Simulation summary

## Cs2CuPdI5 (P4/mmm, no. 123)
DFT-r2SCAN results
heat of formation: -0.89 eV atom⁻¹

## V3Ni13Cu2 (Cmmm, no. 65)
DFT-r2SCAN results
volume: 10.8 Å^3/atom

## thortveitite-type indium germanate (C2/m, no. 12)
DFT-HSE06 results
calculated direct band gap: 3.82 eV
expt.: band gap 4.43 eV

## Y2Si2O7 (C2)
a learned potential, at 300 K with vibrations, on a structure that the potential relaxed and DFT didn't results
MLIP atomic volume at 300 K with phonon contributions: 12.35 Å^3/atom
expt.: Y2Si2O7 (C2/m): volume 12.92 Å³/atom (280 K, diffraction)

## Cu2HgSiTe2Se2 (C2, no. 5)
r²SCAN+rVV10 results
ρ_calc: 6.44 g/cm3
energy relative to competing phases: 31 meV atom⁻¹
cohesive energy (E_coh): 3.25 eV atom⁻¹

## Al8P6Te3 (P3m1), (10-10) surface
DFT-r2SCAN results
specific surface energy: 0.64 J/m^2

## RbCu2Ga3O6 (R-3m, no. 166)
DFT-HSE06 results
calculated direct band gap: 3.36 eV

## PtGaSi (R-3m, no. 166), (01-12) slab
DFT-r2SCAN results
specific surface energy: 0.94 J/m^2

## KNaWMo2O10 (P2_12_12_1, no. 19)
r²SCAN+U+rVV10 results
heat of formation: -2.08 eV atom⁻¹

## Y2Mn2O7 (Fd-3m, no. 227)
DFT-HSE06 results
volume: 10.9 Å^3/atom
expt.: volume 11.06 Å³/atom (298 K, diffraction)

## YPaAs2 (R-3m, no. 166)
DFT-r2SCAN results
heat of formation: -1.50 eV atom⁻¹

## B9C3N8 (P-4m2, no. 115), neutral vacant N site
DFT-r2SCAN results
change in total cell magnetization due to one vacancy: 0.00 Bohr magnetons

## CaPuO4 (R-3m)
DFT-PBEsol results
shear modulus of elasticity: 49 GPa
elastic modulus (E): 132 GPa

## AcAu2 (P6/mmm, no. 191), (11-22) slab
r²SCAN+rVV10 results
specific surface energy: 1.04 J/m^2

## La3RuSbSiO2Br (P4/nmm)
DFT-r2SCAN results
shear modulus of elasticity: 30 GPa
elastic modulus (E): 79 GPa

## icosahedral boron arsenide (B6As)
DD-r²SCANH with spin-orbit coupling results
calculated energy band gap: 3.55 eV
expt.: band gap 3.37 eV (294 K, photoluminescence)

## ReAu3AlSi (P2_1/m, no. 11)
DFT-r2SCAN results
net magnetic moment μ: 0.00 μB/atom

## Ni4Re2O11 (P321, no. 150), (0001) slab
r²SCAN+U+rVV10 results
depth of the valence band maximum below the vacuum level in semilocal DFT: 6.72 eV
χ (semilocal DFT): 4.98 eV

## NiNb2O6 (P42/mnm)
DFT-HSE06 results
net magnetic moment μ: 0.00 μB/atom

## Ba3Si2Te2 (P2/c)
DFT-HSE06 results
calculated energy band gap: 1.52 eV

## LiCuZnTe2 (P-4m2, no. 115), (112) slab
DFT-r2SCAN results
E_vac − E_VBM: 4.42 eV

## Cu2Hg2Be3SiTe8 (C2, no. 5)
DFT-r2SCAN results
ρ_calc: 6.20 g/cm3
energy relative to competing phases: 66 meV atom⁻¹
cohesive energy (E_coh): 2.89 eV atom⁻¹

## Hf3TaNi4GaSn3 (P-42m, no. 111)
DFT-r2SCAN results
ρ_calc: 10.65 g/cm3
energy relative to competing phases: 43 meV atom⁻¹
cohesive energy (E_coh): 5.42 eV atom⁻¹

## Na8Ba3SrMg4(PO4)8 (P-3, no. 147)
DFT-r2SCAN results
ρ_calc: 3.82 g/cm3
energy relative to competing phases: 2 meV atom⁻¹
cohesive energy (E_coh): 5.33 eV atom⁻¹

## MgSb2S4 (Pnma, no. 62), Sn atom occupying a Sb lattice site
the study of a defect (r²SCAN+rVV10, against HSE06's band edges) results
dopant defect formation energy with E_F at the centre of the gap: 0.46 eV

## AgPbZn2(AsO4)3 (C2/c, no. 15)
DFT-r2SCAN results
ρ_calc: 5.70 g/cm3
energy relative to competing phases: 38 meV atom⁻¹
cohesive energy (E_coh): 3.97 eV atom⁻¹

## Cs2ThO3 (C2/m)
r²SCAN+rVV10 results
bulk elastic modulus: 65 GPa

## InAlSe2 (I4/mcm), (110) surface
r²SCAN+rVV10 results
E_vac − E_VBM: 4.90 eV

## manganese aluminum germanide (P4mm, no. 99)
DFT-r2SCAN results
volume: 15.2 Å^3/atom
expt.: MnAlGe (P4/nmm): volume 15.15 Å³/atom (diffraction)

## Na2Sr2HgPo2Te (R-3m)
r²SCAN+rVV10 results
heat of formation: -1.25 eV atom⁻¹

## GeSi (R-3m, no. 166), (01-15) slab
DFT-r2SCAN results
specific surface energy: 1.18 J/m^2

## BaMg2CdAl2Ge2O10F2 (C2)
DFT-HSE06 results
volume: 13.3 Å^3/atom